First-principles data

1. Hf3C2Sb in P63/mmc, (0001) biaxial strain, ε = +1.5%: AM05 density of states within about 0.4 eV of the Fermi level 0.355 states/eV per atom
2. In4BiSe3 in I4/mmm: HISS density of states within about 0.2 eV of the Fermi level 0.307 states/eV per atom
3. Ag2PdSe2 in Cmc21, constrained to the Na2PdSe2 lattice: PBEsol mean distance to the nearest neighbour 2.547 Å, mean distance from the Ag site to its first shell of neighbours 2.912 Å
4. ZnHgSSe in P3m1, -4.5% biaxial (10-10) strain at constant perpendicular cell length: MACE-MPA-0+D3(BJ) (machine-learned potential) energy relative to the unstrained cell 49.43 meV/atom, mean in-plane stress, positive in tension -7.874 GPa
5. Pt2Ni3Al5 in C2/m, (001) biaxial strain, ε = +3%: r2SCAN lattice constant a 13.16 Å, lattice constant b 4.247 Å, lattice constant c 5.077 Å, density 8.700 g/cm³, mean distance to the nearest neighbour 2.493 Å, shortest distance from Ni to its first shell of neighbours 2.461 Å
6. CaSe2 in C2/c: HSE06 density 4.204 g/cm³, mean distance to the nearest neighbour 2.611 Å, lattice constant a 9.445 Å, lattice constant b 4.545 Å, lattice constant c 8.465 Å, β of the conventional cell 120.6 °
7. Hf2FeN in R3m: MACE-MPA-0 (machine-learned potential) shear modulus (Hill average) 62.44 GPa, Young's modulus (Hill average) 161.0 GPa, elastic constant C11 249.0 GPa, elastic constant C12 131.5 GPa, elastic constant C13 54.47 GPa, elastic constant C33 197.4 GPa
8. Rb2K2Zn2SiGe in Cm, Cm atomic arrangement with 67% mixed pairs: r2SCAN formation energy -0.1 eV per atom
9. UCu2P2 in P-3m1, (10-10) biaxial strain, ε = +2.25%: PBEsol lattice constant c 6.454 Å, density 8.548 g/cm³, mean distance to the nearest neighbour 2.408 Å, shortest distance from Cu to its first shell of neighbours 2.319 Å, longest distance from Cu to its first shell of neighbours 2.402 Å, strain normal to the (10-10) plane -1.772 %
10. Rh7Al in Fm-3m: LDA density of states within about 0.2 eV of the Fermi level 0.989 states/eV per atom
11. MoWGe4 in F222: r2SCAN density of states within about 0.2 eV of the Fermi level 0.393 states/eV per atom
12. AgNi2IO6 in R3, (0001) biaxial strain, ε = -1%: PBEsol (remark: not the ground state) calculated band gap 0.0 eV
13. Sc2Pt9Ga in P4/mmm: MACE-MPA-0 (machine-learned potential) lowest optical phonon at the zone centre (negative if imaginary) 55.00 cm⁻¹
14. Sr4AuHg3 in Pmm2: SevenNet-0 (machine-learned potential) lowest optical phonon at the zone centre (negative if imaginary) 22.60 cm⁻¹
15. PtNi in Pmmn: LDA (remark: doubtful) mean Fermi velocity 2.390 10⁵ m/s
16. Mg2Cd3S3Se2 in Imm2, -0.5% uniaxial strain parallel to [001]: r2SCAN mean electron effective mass 0.19 electron masses
17. Fe2MnPd in Fm-3m, under 15 GPa: r2SCAN (remark: doubtful) volume 12 Å³ per atom
18. Cd3AsCl2Br in Pm: r2SCAN (remark: doubtful: it includes the strain energy of another functional's geometry) formation energy -0.9 eV per atom
19. FeNiF6 in R-3, constrained to the FePdF6 lattice: LDA largest spin moment on one atom 3.539 μB
20. ZnSnO3 in R32: HSEsol calculated smallest direct gap 3.230 eV, hole mass (harmonic mean over directions) 1.633 m_e [lab value: ZnSnO3 (R-3): optical gap = 3.7 eV (at an unstated temperature, by optical absorption)]
21. GdSn3 in P4/mmm, -1.5% uniaxial strain along [110]: MS0 net magnetic moment 0.0 μB per atom
22. Zr3W2 in I4/mmm, -1.6% uniaxial strain parallel to [001]: PBEsol density of states within about 0.2 eV of the Fermi level 1.482 states/eV per atom, energy relative to the unstrained cell 1.756 meV/atom, uniaxial stress, positive in tension -1.542 GPa
23. Ca2MgAu2 in Immm: PBEsol (remark: without LO-TO splitting) highest zone-center phonon frequency 254 cm⁻¹
24. AuSi4Sb2 in C2/m, (001) biaxial strain, ε = +2%: HSE06 density of states within about 0.2 eV of the Fermi level 0.270 states/eV per atom, energy relative to the unstrained cell 8.574 meV/atom, mean in-plane stress, positive in tension 3.003 GPa
25. GaAl4N5 in Imm2: N12 formation energy -1.1 eV per atom
26. Zr3NbTi2Ge4 in Amm2, +1.6% biaxial (100) strain at constant perpendicular cell length: WC density of states within about 0.2 eV of the Fermi level 0.866 states/eV per atom
27. V4AuAlGe2 in P-6m2: r2SCAN calculated band gap 0.0 eV
28. monoclinic Ga2Se3: PET-OMat-S (machine-learned potential) volume 26 Å³ per atom [lab value: volume = 24.56 Å³/atom (diffraction)]
29. Ag2PtCu4Al3 in P3m1: MACE-MPA-0 (machine-learned potential) formation energy -0.1 eV per atom
30. Sn2GeTeSe3 in P1, P1 atomic arrangement with 46% mixed pairs: PBEsol density of states within about 0.4 eV of the Fermi level 0.348 states/eV per atom, energy relative to the Cm order -4.207 meV/atom
31. CrAu2 in I4/mmm, +1.2% uniaxial strain parallel to [001]: PBEsol volume 16 Å³ per atom
32. V2Se3 in P-31c, constrained to the Cr2Se3 lattice: HSE06 largest spin moment on one atom 2.052 μB